First-principles data

compound & symmetry & system & method & remark & result & measured \\
\hline
zirconium carbide (Zr$_6$C) & P$\bar{3}$1m, no. 162 & - & r2SCAN & - & mass density 6.237 g/cm3; average nearest-neighbor distance 2.280 angstrom; unit-cell edge length a 5.717 angstrom; length of lattice vector c 5.262 angstrom; mean first-shell distance at the Zr site 2.280 angstrom & - \\
lead hafnium tin oxide (Pb$_2$HfSnO$_6$) & P4/mmm, no. 123 & - & GW (G0W0@HSE06) & - & calculated band gap 3.52 eV & - \\
AlGa2N3 & Cmc21 & - & PBEsol & - & longest N–X distance (X = first-shell neighbor) 1.955 angstrom & - \\
Mn-Sn compound MnSn$_6$ & Cmcm, no. 63 & under 3 GPa & PBEsol & - & magnetic moment per atom 0.41 μ_B/atom & - \\
ScRhPtSn & I-4m2 & +3% biaxial strain in the (110) plane & PET-OMAD-S (machine-learned potential) & - & volume per atom 17.2 Å³/atom & - \\
SiGe$_{11}$ & C222, no. 21 & - & PBEsol & - & E$_f$ 0.00 eV/atom & - \\
LiSb$_3$O$_4$Br$_2$ & Amm2, no. 38 & - & HSE06 & - & longest Br–X distance (X = first-shell neighbor) 4.314 angstrom & - \\
NiPd3Au2Sn8 & Pm & - & PBEsol & - & calculated band gap 0.00 eV & - \\
cobalt (Co) & Fm$\bar{3}$m, no. 225 & - & PBEsol & - & mass density 9.451 g/cm3; average nearest-neighbor distance 2.447 angstrom; unit-cell edge length a 3.460 angstrom; average distance from the Co site to its 12 nearest neighbors 2.447 angstrom & density 8.7 g/cm³ (β, fcc (A1), 291 K), a = 3.54 Å (fcc, 298 K) \\
KYCl2Br2 & R3m & - & r2SCAN & - & E$_f$ -2.30 eV/atom & - \\
La$_2$SbSe & Fd$\bar{3}$m, no. 227 & +2.4% (001) biaxial strain & HSE06 & - & D(E) averaged from about 0.4 eV below to about 0.4 eV above E$_F$ 0.353 states/eV per atom & - \\
C16H12O2 & P21 & - & r2SCAN+D3(BJ) & - & calculated lowest direct bandgap 3.016 eV & - \\
Rb2SrSn2Se4 & C2/m & on the lattice of Rb2SrSn2S4 & SG4 & - & m$_e$* 0.29 m0 & - \\
RhCu7 & Fm-3m & -2% biaxial strain in the (001) plane & PBEsol & - & volume per atom 11.6 Å³/atom & - \\
Ti-Ni-Zn-Al compound Ti$_2$Ni$_4$ZnAl & P$\bar{3}$m1, no. 164 & - & r2SCAN & - & E$_f$ -0.45 eV/atom & - \\
chromium nickel gold nitride (CrNi2AuN) & P4/mmm & - & r2SCAN & not the ground state; doubtful & volume per atom 11.7 Å³/atom & - \\
cobalt nickel arsenide (CoNiAs) & Pnma, no. 62 & - & r2SCAN & doubtful & E$_f$ -0.17 eV/atom & - \\
barium cadmium sulfide (Ba$_2$CdS$_3$) & Pnma, no. 62 & - & PBEsol & - & volume per atom 27.1 Å³/atom & volume 27.77 Å³/atom (diffraction) \\
KInP2S7 & C2 & at 2 GPa & PBEsol & - & volume per atom 22.7 Å³/atom & KInP2S7 (C2) at ambient pressure: volume 24.74 Å³/atom (diffraction) \\
Hf$_6$Si$_2$BC & C2/m, no. 12 & - & SCAN & - & calculated band gap 0.00 eV & - \\
Li-Gd-Zn compound Li$_2$GdZn$_9$ & C2/m, no. 12 & - & PBE+U & - & volume per atom 15.9 Å³/atom & - \\
PdAuAgIn & F-43m & - & BLYP & - & volume per atom 19.4 Å³/atom & - \\
nickel oxide (NiO) & Fm$\bar{3}$m, no. 225 & - & rev-vdW-DF2 & - & mass density 6.868 g/cm3; average nearest-neighbor distance 2.082 angstrom; unit-cell edge length a 4.165 angstrom; average distance from the Ni site to its 3 nearest neighbors 2.082 angstrom & density 6.79 g/cm³ (298 K), a = 4.177 Å (rock-salt) \\
ordered Na$_{0.8}$Cs$_{0.2}$H & R$\bar{3}$m, no. 166 & - & HSE06 & - & calculated lowest direct bandgap 3.175 eV & - \\
Hf-Co-Cu-Al compound Hf$_2$CoCu$_3$Al$_2$ & P3m1, no. 156 & - & r2SCAN & - & E$_f$ -0.37 eV/atom & - \\
Hf$_2$Zr$_2$S$_7$Se & P3m1, no. 156 & +2% strain applied along the [0001] axis & LDA & - & calculated lowest direct bandgap 0.929 eV & - \\
tantalum platinum silicide (TaPtSi) & F$\bar{4}$3m, no. 216 & - & PBEsol & - & E$_f$ -0.34 eV/atom & - \\
lead cadmium zinc selenide (PbCdZnSe$_3$) & P3m1, no. 156 & - & PET-OMat-S (machine-learned potential) & - & E$_f$ -0.52 eV/atom & - \\
CsRbCd$_2$SbAs & P1, no. 1 & - & LDA & - & D(E) averaged from about 0.4 eV below to about 0.4 eV above E$_F$ 0.105 states/eV per atom & - \\
Al-Ag-Cu compound Al$_2$AgCu$_4$ & R3m, no. 160 & - & SevenNet-0 (machine-learned potential) & - & bulk modulus 110 GPa & - \\
Pd-Au compound PdAu & Pm$\bar{3}$m, no. 221 & - & TPSS & - & D(E) averaged from about 0.2 eV below to about 0.2 eV above E$_F$ 0.756 states/eV per atom; average band velocity magnitude at E$_F$ 4.305 10⁵ m/s & - \\
Sr-Pd-Cd-Al compound SrPd$_2$CdAl & I$\bar{4}$m2, no. 119 & keeping the SrPd$_2$GaAl lattice & PET-OMat-S (machine-learned potential) & - & bulk modulus 92 GPa & - \\